Crystal & Space group & measured & Theory & Atomic volume [Å³ per atom] \\
\hline
ordered Mg$_{3}$Si$_{0.5}$Ge$_{1.5}$ & Amm2 & - & PET-OMAD-S (machine-learned potential) & 20 \\
Sc$_{3}$Ni$_{3}$LiZn$_{2}$Al$_{3}$ & Imm2 & - & r2SCAN meta-GGA & 15 \\
ScAsS$_{4}$ & I$\bar{4}$ & - & HSE06 hybrid DFT & 27 \\
Y$_{3}$Cu$_{3}$PdGa$_{4}$ & Imm2 & - & r2SCAN meta-GGA & 18 \\
CrPt$_{7}$ & P$\bar{1}$ & - & r2SCAN meta-GGA & 15 \\
Cd$_{3}$ZnSTe$_{2}$Se & Pm & - & GGA-PBEsol & 29 \\
Ti3CuAl2 & P2/m & - & EAM (force field) & 16 \\
Mg$_{2}$PdGa$_{3}$ & P6$_{3}$/mmc & - & r2SCAN meta-GGA & 17 \\
MgCuAgGeO4 & I-4 & - & r2SCAN meta-GGA & 13 \\
LaScO3 & R-3 & LaScO3 (Pnma): volume = 13.31 Å³/atom (diffraction) & MACE-MPA-0 (machine-learned potential) & 15 \\
Ag$_{2}$Al & C2/c & - & r2SCAN+rVV10 & 16 \\
Y6In3O2 & I4/mmm & - & MACE-MPA-0 (machine-learned potential) & 25 \\
Ba$_{2}$Au$_{5}$Sb$_{2}$As & P$\bar{4}$m2 & - & r2SCAN meta-GGA & 26 \\
BaIrO3 & P63mc & BaIrO3 (Pm-3m): volume = 13.79 Å³/atom (diffraction) & MACE-MPA-0 (machine-learned potential) & 15 \\
TaVPt$_{2}$ & C2/m & - & r2SCAN+D3(BJ) & 15 \\
SrTaF$_{7}$ & P2$_{1}$/m & - & GGA-PBEsol & 13 \\
CaPtSn & P-62m & - & PET-OMat-S (machine-learned potential) & 23 \\
Nb$_{2}$WGe$_{2}$ & P4/mbm & - & DFT-LDA & 16 \\
Ti3CoZn2 & P4/mmm & - & MACE-MPA-0 (machine-learned potential) & 15 \\
Au$_{3}$Cu & Pmmm & Au3Cu (Pm-3m): volume = 17.07 Å³/atom (diffraction) & GGA-PBEsol & 16 \\
Pd$_{8}$Al$_{2}$Sb & C2/m & - & PET-MAD-S 1.6 (machine-learned potential) & 15 \\
Mg$_{4}$Se$_{2}$IBr$_{3}$ & Cm & - & r2SCAN+D3(BJ) & 25 \\
YNbSi & I4/mmm & - & PET-MAD-S 1.6 (machine-learned potential) & 21 \\
Rh4Ni3Ge & I4/mmm & - & GGA-PBEsol & 12 \\